According to PBE+U, Rb3CrV2O8 in P-3m1 has a volume of 16.6 A^3/atom. According to DFT (LDA), triclinic VAsO$_{5}$ (vanadyl arsenate) in P-1, #2 (remark: doubtful) has an orientationally averaged effective hole mass (harmonic average) of 7.321 m_e. At the MACE-MPA-0+D3(BJ) (machine-learned potential) level, monoclinic ordered Cd$_{0.8}$Hg$_{0.2}$S in Cm, #8 (remark: without LO-TO splitting) shows a highest Γ-point phonon frequency of 284 1/cm. According to HSE06@PBE, tetragonal MgAg$_{2}$GeTe$_{4}$ in I-4, #82 (-2.4% (001) biaxial strain, out-of-plane dimension fixed) (remark: doubtful: the step to a band edge, which was taken from another method's bands, may not hold here) has a computed bandgap of 1.04 eV. At the DFT-PBE level, Rb2PtC2 in P-3m1 (on the lattice of K2PtC2) (remark: doubtful) shows an orientationally averaged effective hole mass (harmonic average) of 0.354 m_e. According to DFT-PBEsol, hexagonal LuGaO$_{3}$ in P6$_{3}$/mmc, #194 (ε_[1-100] = -3.6%, uniaxial) has a strain energy of 9.131 meV atom⁻¹ and a uniaxial stress (+ tensile, − compressive) of -6.698 GPa. According to MACE-MPA-0 (machine-learned potential), rhombohedral LiPO$_{2}$ in R-3m, #166 has a volume of 9.7 A^3/atom. At the SevenNet-0 (machine-learned potential) level, monoclinic Nb$_{2}$CrSe$_{4}$ in C2/m, #12 (ε_[100] = +1%, uniaxial) shows a strain energy of 0.445 meV atom⁻¹ and a uniaxial stress (+ tensile, − compressive) of 0.782 GPa. At the DFT-PBE level, HfTi3Si8 in Amm2 (-3% biaxial strain in the (100) plane) shows a D(E) averaged from about 0.4 eV below to about 0.4 eV above E$_{F}$ of 0.273 states/eV per atom, a strain energy of 22.49 meV atom⁻¹ and a mean biaxial stress (tension positive) of -8.230 GPa. In experiments on Ru (P63/mmc), the volume is 13.57 Å³/atom (diffraction). At the PET-OMat-S (machine-learned potential) level, cubic Ru (ruthenium) in Im-3m, #229 shows a volume of 14.3 A^3/atom. At the PBEsol+D3(BJ)-ATM level, In2PN in P-4m2 shows a heat of formation of 0.04 eV/atom. According to revPBE+D3(BJ), rhombohedral LuGa$_{2}$AlO$_{6}$ in R3, #146 (remark: doubtful: it includes the strain energy of another functional's geometry) has a heat of formation of -2.47 eV/atom.